DFT (r2SCAN) gives Ti$_{3}$HfC$_{2}$N$_{2}$ (Pmmm) a volume of 10.4 Å³ per atom. r²SCAN+rVV10 predicts that MnSr$_{2}$O$_{2}$Cl$_{2}$ (I4/mmm) (-0.8% uniaxial strain along [001]) has a volume of 18.2 Å³ per atom. hybrid DFT (HSE06) gives YZr2 (R-3m) a volume of 26.4 Å³ per atom. MS-B86bl predicts that Ga2Al2AsSb3 (R3m) has a volume of 28.1 Å³ per atom. revTPSS predicts that PtIrCa$_{2}$N$_{2}$ (Pmmm) has a volume of 16.6 Å³ per atom. r²SCANh gives Pt$_{3}$CoO$_{6}$ (Cmmm) (at 2 GPa) (remark: not the ground state) a volume of 10.9 Å³ per atom. DFT-PBEsol predicts that LuInP2O8 (I-4m2) has a volume of 11.3 Å³ per atom. PET-MAD-S 1.6 (machine-learned potential) gives PbSi$_{2}$CGe$_{2}$ (Imm2) a volume of 21.1 Å³ per atom. TM gives Co$_{2}$BaSi$_{2}$ (I4/mmm) a volume of 18.0 Å³ per atom. HISS gives Cu2In (Cmcm) a volume of 15.2 Å³ per atom. hybrid DFT (HSE06) gives SnGe5Se5Te (P3m1) a volume of 24.7 Å³ per atom. DFT-PBEsol gives ordered In$_{0.5}$Al$_{0.5}$Sb (P$\bar{4}$m2) a volume of 31.6 Å³ per atom. hybrid DFT (HSE06) gives Ni2In-type CoMnGe (+1.6% biaxial strain in the (10-10) plane) a volume of 13.6 Å³ per atom. DFT (LDA) predicts that CsRb2Au3Bi2 (R-3m) has a volume of 30.7 Å³ per atom. DFT (LDA) predicts that InSrNaF$_{6}$ (P312) (at 7.5 GPa) has a volume of 13.4 Å³ per atom. PET-MAD-S 1.6 (machine-learned potential) gives InB$_{3}$As$_{2}$Sb$_{2}$ (P$\bar{4}$m2) a volume of 19.1 Å³ per atom. DFT (r2SCAN) gives Au$_{5}$Sc (F$\bar{4}$3m) a volume of 18.8 Å³ per atom. DFT-PBEsol gives ZnSrBaSeO$_{6}$ (F$\bar{4}$3m) a volume of 12.0 Å³ per atom. DFT (LDA) gives CaIn2Sb (C2/m) a volume of 25.1 Å³ per atom. DFT (r2SCAN) predicts that ZnCd$_{5}$MgTe$_{7}$ (R3m) has a volume of 34.1 Å³ per atom. Experimentally, MnPd (P4/mmm) has a volume of 14.84 Å³/atom (diffraction). DFT-PBEsol predicts that L10 MnPd (P4/mmm) (remark: not the ground state) has a volume of 14.4 Å³ per atom. hybrid DFT (HSE06) predicts that Ca2ZnAl6 (C2/m) has a volume of 20.3 Å³ per atom. DFT (r2SCAN) gives SnAg$_{2}$MgTe$_{4}$ (I$\bar{4}$2m) a volume of 33.7 Å³ per atom. vdW-DF gives chalcopyrite ZnSiP$_{2}$ a volume of 20.5 Å³ per atom.